{"formula": "cubic copper oxide Cu2O", "sg": "Pn-3m", "xc": "PET-OMAD-S+D3(BJ) (machine-learned potential)", "remark": "without LO-TO splitting", "top zone-centre optical mode [cm-1]": 684, "expt.": "highest zone-centre phonon 605 cm⁻¹ (cuprite, single crystal, infrared reflectance with Kramers-Kronig transformation)"}
{"formula": "cubic Br3ClK4", "sg": "Pm-3m", "xc": "HSEsol", "computed smallest direct gap [eV]": 5.534}